Calculated properties

crystal & method & formation energy [eV per atom] & lab value \\
\hline
L12 Rh$_3$Sc & r²SCAN+rVV10 & -0.7 & formation enthalpy = -206.8 kJ/mol (powder, direct synthesis calorimetry) \\